When the cesium strontium chloride Cs₂SrCl₄ [I4/mmm, tetragonal] (on the lattice of Cs2CaCl4) is calculated with PBE0, the calculated electronic band gap is 7.15 eV.

Experiment gives unstrained ZnS (4H, P63mc) a band gap of 3.85 eV. We ran HSE06 on 4H-zinc(II) sulfide (-2% uniaxial strain along [11-20]) and found that its calculated electronic band gap is 3.38 eV.

We ran HSE06 on Ag₂CsRb₃Te₄Tl₂ [Pm, monoclinic] and found that its calculated electronic band gap is 1.90 eV.

We ran TPSS on InS₈Sb₂Y [C2/m, monoclinic] and found that its calculated electronic band gap is 0.42 eV.

When Si3GeS4Se4 [P1] is calculated with HSE06, the calculated electronic band gap is 3.14 eV.

We ran LDA on BeScAlSe4 [I-4] and found that its calculated electronic band gap is 1.86 eV.

Experiment gives unstrained Bi2STe2 (R-3m) a band gap of 0.22 eV (polycrystal, from the Seebeck coefficient against temperature). We ran GW (G₀W₀@HSE06) on tetradymite (Bi₂STe₂) (+3.38% shear strain between [1-100] and [0001]) and found that its calculated electronic band gap is 0.81 eV.

When nickel(II) perrhenate [P-3m1, trigonal] (+1% biaxial strain in the (0001) plane) is calculated with HSE06, the calculated electronic band gap is 4.97 eV.

We ran r²SCAN on Ag2Al2S3Se [C2] and found that its calculated electronic band gap is 2.31 eV.

When the indium nickel silicide InNi₂Si₂ [I4/mmm, tetragonal] (on the lattice of MgNi2Si2) is calculated with HISS, the calculated electronic band gap is 0.00 eV.

When AgGe₂Li₃O₆ [P2₁, monoclinic] is calculated with HSE06, the calculated electronic band gap is 2.97 eV.

We ran PBEsol+DMFT on intermetallic NbW₂Mo [Fm-3m, cubic] and found that its calculated electronic band gap is 0.00 eV.

We ran HSE06 on Ba₄ISbTe₂ [I4/mmm, tetragonal] and found that its calculated electronic band gap is 1.21 eV.

We ran GW (G₀W₀@r2SCAN) on B₂CdO₆Si [R-3, rhombohedral] and found that its calculated electronic band gap is 6.80 eV.

We ran TASK on thallium(I) orthovanadate [Imm2, orthorhombic] (+1.5% uniaxial strain along [100]) and found that its calculated electronic band gap is 3.52 eV.

We ran HSE06 on intermetallic PdAl₂ [Fm-3m, cubic] (+2.25% shear strain between [110] and [001]) and found that its calculated electronic band gap is 0.00 eV.

When C₃Lu₂N₆ [R32, rhombohedral] (+1.5% biaxial strain in the (10-10) plane) is calculated with TASK, the calculated electronic band gap is 5.02 eV.

When the scandium indium yttrium nitride Sc₂InYN₄ [P2/m, monoclinic] is calculated with PBE0-1/3, the calculated electronic band gap is 3.18 eV.

When Cs₃F₁₀RbSb₂ [Amm2, orthorhombic] is calculated with TPSSh, the calculated electronic band gap is 5.78 eV.

We ran r²SCAN on Hf2SnVO8 [Cmm2] and found that its calculated electronic band gap is 0.67 eV.

When intermetallic LaPdZnGa₂ [F222, orthorhombic] is calculated with HSE06, the calculated electronic band gap is 0.00 eV.

When tetragonal strontium tungsten oxide is calculated with HSE06, the calculated electronic band gap is 6.07 eV.

When tin ditelluride [R-3m, rhombohedral] is calculated with SG4, the calculated electronic band gap is 0.00 eV.

When HgSSeZn [R3m, rhombohedral] is calculated with r2SCAN+SOC (remark: doubtful: the gap is so narrow that the bands may be crossed or inverted), the calculated electronic band gap is 0.08 eV.

When CsMg4P3 [P4/mmm] (on the lattice of CsMg4As3) is calculated with HSE06, the calculated electronic band gap is 2.10 eV.

When Na2SnZrS4 [P2/m] is calculated with r2SCAN0, the calculated electronic band gap is 0.96 eV.

We ran r²SCAN on the cesium potassium molybdenum fluoride Cs₂KMoF₆ [Fm-3m, cubic] and found that its calculated electronic band gap is 3.04 eV.

We ran PBEsol on gadolinium scandium oxide [Pnma, orthorhombic] (+3% uniaxial strain along [100]) and found that its calculated electronic band gap is 3.15 eV.

We ran sX-LDA on ScNb3Zr2 [P-62m] and found that its calculated electronic band gap is 0.00 eV.

We ran HSE06 on the cesium magnesium antimonide CsMgSb [P4/nmm, tetragonal] and found that its calculated electronic band gap is 1.34 eV.

We ran PBE0 on ordered AlAs₀.₆Sb₀.₄ [R3m, rhombohedral] and found that its calculated electronic band gap is 2.01 eV.

When the cesium lithium magnesium oxide CsLiMgO₂ [C2/m, monoclinic] is calculated with vdW-DF-cx, the calculated electronic band gap is 3.59 eV.